When CePd2Al3In5 in Cm is calculated with HISS, the magnetic moment per atom is 0.09 Bohr magnetons per atom.
We ran DFT-PBEsol on RuNb3CrN5 in Imm2 and found that its magnetic moment per atom is 0.28 Bohr magnetons per atom.
In the lab, Mn2CoSn (F-43m) at ambient pressure shows a saturation moment per atom of 0.745 μB (polycrystal, 5 K, SQUID). We ran OFR2 on Mn<sub>2</sub>CoSn in F-43m, #216 (at a pressure of 20 GPa) (remark: doubtful) and found that its magnetic moment per atom is 0.75 Bohr magnetons per atom.
When Sr<sub>2</sub>CoB<sub>2</sub>O<sub>6</sub> in C2/m, #12 (under biaxial strain of +3% in the (001) plane) is calculated with BEEF-vdW, the magnetic moment per atom is 0.27 Bohr magnetons per atom.
When Ti<sub>5</sub>Mo<sub>4</sub>Co in P4/mmm, #123 is calculated with vdW-DF-C09, the magnetic moment per atom is 0.02 Bohr magnetons per atom.
We ran LAK on CrPd<sub>3</sub> in I4/mmm, #139 (at a pressure of 7.5 GPa) and found that its magnetic moment per atom is 0.84 Bohr magnetons per atom.
When SrRuCoO<sub>6</sub> in P-31m, #162 is calculated with hybrid DFT (HSE06), the magnetic moment per atom is 0.18 Bohr magnetons per atom.
In experiments on unstrained Sr2IrO4 (I41/acd), the saturation moment per atom is 0.0071 μB (polycrystal, 5 K, weak ferromagnet, moment at 70 kOe, vibrating sample magnetometer). We ran DFT-PBEsol on Sr<sub>2</sub>IrO<sub>4</sub> in P4/mmm, #123 (-3% biaxial strain in (100), no Poisson relaxation) and found that its magnetic moment per atom is 0.00 Bohr magnetons per atom.
When SrFe<sub>2</sub>O<sub>6</sub> in P-31m, #162 is calculated with DFT-PBEsol (remark: not the ground state), the magnetic moment per atom is 0.66 Bohr magnetons per atom.
We ran r2SCAN+rVV10 on MnIrPt<sub>6</sub> in I4/mmm, #139 and found that its magnetic moment per atom is 0.00 Bohr magnetons per atom.
When unstrained SmCo3B2 (P6/mmm) is measured, the saturation moment per atom is 0.02 μB. We ran DFT-PBEsol on hexagonal SmCo3B2 (samarium cobalt boride) in P6/mmm, #191 (-3.6% uniaxial strain along [0001], other dimensions held) and found that its magnetic moment per atom is 0.81 Bohr magnetons per atom.
We ran PBEsol+SOC on RuCoNi in P3m1 and found that its magnetic moment per atom is 0.71 Bohr magnetons per atom.
We ran r2SCAN+D4 on C<sub>12</sub>H<sub>12</sub>Br<sub>2</sub>Cl<sub>2</sub>CuN<sub>2</sub> in P-1, #2 (under biaxial strain of +1.5% in the (001) plane) and found that its magnetic moment per atom is 0.03 Bohr magnetons per atom.
When VC in P-6m2, #187 is calculated with TPSS, the magnetic moment per atom is 0.32 Bohr magnetons per atom.
We ran PBEsol+SOC on MnCoFe2Ni2 in P2/m and found that its magnetic moment per atom is 1.17 Bohr magnetons per atom.
We ran DFT (LDA) on NpPt in Cmcm (+2% biaxial strain in the (001) plane) and found that its magnetic moment per atom is 1.91 Bohr magnetons per atom.